Simulation summary

cubic spinel Al₂ZnS₄ by HSEsol => volume 17.6 Å³/atom; vs measured: volume = 17.88 Å³/atom (diffraction)